DFT results

| compound | space group | case | method | result | expt. |
|---|---|---|---|---|---|
| FeOCl-type ZrNBr | - | - | PBE+D3(BJ) | static dielectric constant κ 16.7 | - |
| trigonal Ga3SbPAs | P3m1 | - | rSCAN | calculated band gap 0.00 eV | - |
| galena (PbS) | - | at 4 GPa | PBE | mean atomic volume 25.3 Å³/atom | PbS (Fm-3m) at ambient pressure: volume 25.86 Å³/atom (120 K, diffraction) |
| NiCoPtAl3 | P4mm | - | r2SCAN | density of states N(E) averaged over approximately EF ± 0.2 eV 0.449 states/eV per atom | - |